DFT results

With r²SCAN+rVV10, we obtain for SnSb$_{2}$Te$_{4}$ (R$\bar{3}$m, #166) ((0001) in-plane biaxial strain of +2.4%) a cell volume per atom of 33.3 Å³/atom. In the lab, unstrained SnSb2Te4 (R-3m) shows a volume of 31.94 Å³/atom (diffraction).
With r²SCAN+rVV10, we obtain for FrBiBr$_{6}$ (R$\bar{3}$, #148) ((11$\bar{2}$0) in-plane biaxial strain of +2.25%) a cell volume per atom of 36.1 Å³/atom.
With MS2, we obtain for VCoSi (F$\bar{4}$3m, #216) a cell volume per atom of 13.0 Å³/atom. Measurements on VCoSi (Pnma) find a volume of 12.23 Å³/atom (293 K, diffraction).
Calculations on wurtzite BP (P6$_{3}$mc, #186) with r²SCAN+D3(BJ) yield a cell volume per atom of 11.5 Å³/atom. Experiment gives BP (F-43m) a volume of 11.68 Å³/atom (diffraction).
Calculations on SrInGeH (P3m1) with LDA yield a cell volume per atom of 20.6 Å³/atom.
Calculations on RbNaPdC$_{2}$ (P3m1, #156) with vdW-DF-cx yield a cell volume per atom of 23.1 Å³/atom.
With BLYP, we obtain for BaZrN$_{2}$ (P4/nmm, #129) (external pressure of 8 GPa) a cell volume per atom of 17.8 Å³/atom.
Calculations on ordered In$_{0.5}$Ga$_{0.5}$BN$_{2}$ (I$\bar{4}$2m, #121) (external pressure of 1.5 GPa) with PBEsol yield a cell volume per atom of 9.1 Å³/atom.
With HSE06, we obtain for Y2ZnIn (Fm-3m) (+0.5% biaxial strain in the (110) plane) a cell volume per atom of 25.1 Å³/atom.
Calculations on Ba$_{2}$Li$_{3}$Ge (R$\bar{3}$m, #166) with r2SCAN (remark: doubtful: it relaxed to a cell whose proportions differ from the given one's by over 8%) yield a cell volume per atom of 29.8 Å³/atom.
Calculations on ordered Mg$_{0.75}$Zn$_{0.25}$Se$_{0.25}$Te$_{0.75}$ (Cm, #8) ((100) in-plane biaxial strain of +1.5%) with PET-OMAD-S (machine-learned potential) yield a cell volume per atom of 30.7 Å³/atom.
Calculations on Zn$_{2}$SnSeS$_{3}$ (Cm, #8) with PBE0 yield a cell volume per atom of 23.6 Å³/atom.
With MACE-MPA-0 (machine-learned potential), we obtain for θ-MnN (I4/mmm) (+0.8% biaxial strain in the (001) plane) a cell volume per atom of 9.2 Å³/atom.
With r²SCAN+D3(BJ), we obtain for LaFClI (R3m, #160) ((0001) in-plane biaxial strain of -1.5%) a cell volume per atom of 27.2 Å³/atom.
With r²SCAN+rVV10, we obtain for 1T-PdSe$_{2}$ (external pressure of 4 GPa) a cell volume per atom of 18.8 Å³/atom. Experimentally, PdSe2 (Pbca) at ambient pressure has a volume of 21.20 Å³/atom (diffraction).
With PET-OMAD-S+D3(BJ) (machine-learned potential), we obtain for Na$_{3}$AsSe$_{4}$ (I$\bar{4}$3m, #217) a cell volume per atom of 22.3 Å³/atom.
With PBEsol+U, we obtain for ordered Cd$_{0.25}$Zn$_{0.75}$Te (P$\bar{4}$m2, #115) ((001) in-plane biaxial strain of -0.8%) a cell volume per atom of 29.0 Å³/atom.
Calculations on FeSi$_{2}$ (P4/mmm, #123) ((001) in-plane biaxial strain of -2.4%) with HISS yield a cell volume per atom of 11.3 Å³/atom. As measured, unstrained FeSi2 (P4/mmm) has a volume of 12.47 Å³/atom (diffraction).
With HSE06+D3(BJ), we obtain for InPS$_{3}$ (Cmc2$_{1}$, #36) a cell volume per atom of 19.8 Å³/atom.
With HSE06, we obtain for Ba$_{2}$SrIn$_{2}$AsP$_{3}$ (Cm, #8) a cell volume per atom of 28.7 Å³/atom.
Calculations on NiGe (P4/nmm, #129) ((110) in-plane biaxial strain of -1.5%) with SCAN+rVV10 yield a cell volume per atom of 12.4 Å³/atom. In experiments on unstrained NiGe (Pnma), the volume is 13.40 Å³/atom (diffraction).
With TM, we obtain for AuSnSb$_{2}$ (Cmmm, #65) a cell volume per atom of 24.8 Å³/atom.
With r2SCAN, we obtain for ordered Ba$_{0.8}$Ca$_{0.2}$Te (I4/mmm, #139) ((110) in-plane biaxial strain of +2.4%) a cell volume per atom of 43.7 Å³/atom.
Calculations on ordered CoSn$_{1.5}$Si$_{0.5}$ (Pn$\bar{3}$m, #224) with r2SCAN yield a cell volume per atom of 17.7 Å³/atom.